DFT results

formula; symmetry; functional; result; expt.
SbScO3; R3m, no. 160; SevenNet-l3i5+D3(BJ) (machine-learned potential); "elastic modulus C44 23.47 GPa; Poisson's ratio (Voigt–Reuss–Hill average) 0.327; polycrystalline longitudinal elastic wave velocity vl 5.156 km s⁻¹; speed of sound (shear waves, polycrystal) 2.616 km s⁻¹; ΘD (elastic) 356.0 K"; -
Au3Sc4Ge; R-3m, no. 166; PET-MAD-S 1.6 (machine-learned potential); "elastic modulus C44 17.31 GPa; Poisson's ratio (Voigt–Reuss–Hill average) 0.370"; -
In2AgNi2; P-3m1, no. 164; PET-OMat-S (machine-learned potential); "elastic modulus C44 26.74 GPa; Poisson's ratio (Voigt–Reuss–Hill average) 0.359; polycrystalline longitudinal elastic wave velocity vl 3.947 km s⁻¹; speed of sound (shear waves, polycrystal) 1.849 km s⁻¹; ΘD (elastic) 238.4 K"; -
Ge; P43212, no. 96; r²SCAN; "elastic modulus C44 57.00 GPa; Poisson's ratio (Voigt–Reuss–Hill average) 0.165; Vickers hardness (empirical model) 8.343 GPa; polycrystalline longitudinal elastic wave velocity vl 4.885 km s⁻¹; speed of sound (shear waves, polycrystal) 3.095 km s⁻¹; ΘD (elastic) 367.9 K"; "Ge (Fd-3m): Poisson's ratio = 0.207 (isotropic average of measured elastic constants), longitudinal speed of sound = 5400 m/s (low frequency); Ge (cubic, Fd-3m): transverse speed of sound = 3.2 km/s; Ge (diamond cubic, Fd-3m): Debye temperature = 378 K (calorimetric, from low-temperature heat capacity); Ge (diamond, Fd-3m): Knoop hardness = 780 kgf/mm² (300 K)"
HgCd4STe4; R3m, no. 160; Stillinger-Weber (force field); "elastic modulus C44 18.99 GPa; Poisson's ratio (Voigt–Reuss–Hill average) 0.301; polycrystalline longitudinal elastic wave velocity vl 3.451 km s⁻¹; speed of sound (shear waves, polycrystal) 1.841 km s⁻¹; ΘD (elastic) 193.0 K"; -
Ga5PtSc3; P-62m, no. 189; PET-OMat-S (machine-learned potential); "elastic modulus C44 76.09 GPa; Poisson's ratio (Voigt–Reuss–Hill average) 0.241; polycrystalline longitudinal elastic wave velocity vl 4.982 km s⁻¹; speed of sound (shear waves, polycrystal) 2.909 km s⁻¹; ΘD (elastic) 367.4 K"; -
Hg2BeTe3; P3m1, no. 156; PET-OMat-S (machine-learned potential); "elastic modulus C44 15.66 GPa; Poisson's ratio (Voigt–Reuss–Hill average) 0.322"; -
Zn3Se2Te; P63mc, no. 186; Stillinger-Weber (force field); "elastic modulus C44 25.50 GPa; Poisson's ratio (Voigt–Reuss–Hill average) 0.316"; -